Simulation summary

Task: estimate the DFT-HSE06 result for Cs₂CF₆ [Fm-3m].
Answer: clamped-ion dielectric permittivity ε(∞) 2.01, wavenumber of the lowest optical phonon at the Γ point 63 1/cm and highest Γ-point phonon frequency including LO–TO splitting 787 1/cm

Task: estimate the HSE06+D3 result for Li₂ThP₂ [P-3m1].
Answer: clamped-ion dielectric permittivity ε(∞) 9.38, wavenumber of the lowest optical phonon at the Γ point 170 1/cm and highest Γ-point phonon frequency including LO–TO splitting 474 1/cm

Task: estimate the DFT-r2SCAN result for filled β-cristobalite-type CsTaN₂ [Fd-3m].
Answer: clamped-ion dielectric permittivity ε(∞) 5.71, wavenumber of the lowest optical phonon at the Γ point -90 1/cm and highest Γ-point phonon frequency including LO–TO splitting 1123 1/cm

Q: What does DFT-r2SCAN give for SrCaNF [R3m]?
A: The clamped-ion dielectric permittivity ε(∞) is 4.15, the wavenumber of the lowest optical phonon at the Γ point is 130 1/cm, the highest Γ-point phonon frequency including LO–TO splitting is 519 1/cm and the mean polar phonon frequency is 161 1/cm.

Q: What does DFT-r2SCAN give for Ba₅Zr₅Ge₂S₁₉ [C2/m]?
A: The clamped-ion dielectric permittivity ε(∞) is 7.85.

Q: What does DFT-r2SCAN give for La₂SnS₄ [I-42d]?
A: The clamped-ion dielectric permittivity ε(∞) is 9.16.

Task: estimate the DFT-r2SCAN result for vanadium(V) oxide [C2].
Answer: clamped-ion dielectric permittivity ε(∞) 7.06
In the lab, V2O5 (Pmmn) shows an electronic permittivity of 4.

Q: What does DFT-r2SCAN give for NaBi(IO₃)₄ [P2₁2₁2]?
A: The clamped-ion dielectric permittivity ε(∞) is 4.55.

Task: estimate the DFT-r2SCAN result for KNa₂B₃O₆ [P1].
Answer: clamped-ion dielectric permittivity ε(∞) 2.36, lowest optic-mode frequency ω_opt,min 63 1/cm, highest Γ-point phonon frequency including LO–TO splitting 1569 1/cm and 1/ε∞ − 1/ε_0 0.277

Task: estimate the DFT-r2SCAN result for RbNa₂BN₂ [Immm].
Answer: clamped-ion dielectric permittivity ε(∞) 3.31, wavenumber of the lowest optical phonon at the Γ point 106 1/cm, highest Γ-point phonon frequency including LO–TO splitting 1748 1/cm and mean polar phonon frequency 137 1/cm

Task: estimate the DFT-r2SCAN result for Na₅CuOTe₂ [P4mm].
Answer: clamped-ion dielectric permittivity ε(∞) 3.78, lowest optic-mode frequency ω_opt,min 40 1/cm, highest Γ-point phonon frequency including LO–TO splitting 712 1/cm and frequency ω for in-phase motion of sodium and its periodic copies 160 1/cm

Task: estimate the DFT-r2SCAN result for NaLi(BF4)2 [P-4].
Answer: clamped-ion dielectric permittivity ε(∞) 1.54

Q: What does DFT-r2SCAN give for rhombohedral LAO [R-3c]?
A: The clamped-ion dielectric permittivity ε(∞) is 4.40, the wavenumber of the lowest optical phonon at the Γ point is 33 1/cm and the highest Γ-point phonon frequency including LO–TO splitting is 767 1/cm.
Experimentally, it has an electronic permittivity of 4.51 (perovskite, single crystal, FTIR reflectivity with factorized TO-LO fit).

Q: What does DFT-r2SCAN give for Li4(BH4)(NH2)3 [I213]?
A: The clamped-ion dielectric permittivity ε(∞) is 2.53, the wavenumber of the lowest optical phonon at the Γ point is 100 1/cm, the highest Γ-point phonon frequency including LO–TO splitting is 3497 1/cm and the mean polar phonon frequency is 276 1/cm.

Q: What does DFT-r2SCAN give for orthorhombic lead(II) bromide?
A: The clamped-ion dielectric permittivity ε(∞) is 5.56.

Task: estimate the DFT-r2SCAN result for NaAu₃Se₂ [P-3m1].
Answer: clamped-ion dielectric permittivity ε(∞) 7.70, wavenumber of the lowest optical phonon at the Γ point -35 1/cm and highest Γ-point phonon frequency including LO–TO splitting 247 1/cm

Q: What does DFT-r2SCAN give for sodium hexafluorophosphate [P6₃22]?
A: The clamped-ion dielectric permittivity ε(∞) is 1.62.

Q: What does DFT-r2SCAN give for K₃Sc₂V₃O₁₂ [Ia-3d]?
A: The clamped-ion dielectric permittivity ε(∞) is 3.77, the lowest optic-mode frequency ω_opt,min is 77 1/cm, the highest Γ-point phonon frequency including LO–TO splitting is 932 1/cm and the spectral width with ε′ < 0 between 770 and 1250 cm⁻¹ is 138 1/cm.

Q: What does DFT-HSE06 give for bismuth orthoborate [R-3c]?
A: The clamped-ion dielectric permittivity ε(∞) is 4.32, the wavenumber of the lowest optical phonon at the Γ point is -120 1/cm and the highest Γ-point phonon frequency including LO–TO splitting is 1336 1/cm.

Q: What does DFT-r2SCAN give for HgVO3 [P-1]?
A: The clamped-ion dielectric permittivity ε(∞) is 5.63.

Q: What does DFT-r2SCAN give for LiSnBr3 [P63]?
A: The clamped-ion dielectric permittivity ε(∞) is 4.68.

Q: What does DFT-r2SCAN give for NaAlSiO₄ [I-4]?
A: The clamped-ion dielectric permittivity ε(∞) is 2.32, the wavenumber of the lowest optical phonon at the Γ point is 122 1/cm, the highest Γ-point phonon frequency including LO–TO splitting is 1089 1/cm and the mean polar phonon frequency is 182 1/cm.

Task: estimate the DFT-r2SCAN result for cesium lead fluoride [R3m].
Answer: clamped-ion dielectric permittivity ε(∞) 2.84

Task: estimate the DFT-r2SCAN result for LuAlF₆ [P4₂/mcm].
Answer: clamped-ion dielectric permittivity ε(∞) 2.31, wavenumber of the lowest optical phonon at the Γ point 47 1/cm and highest Γ-point phonon frequency including LO–TO splitting 728 1/cm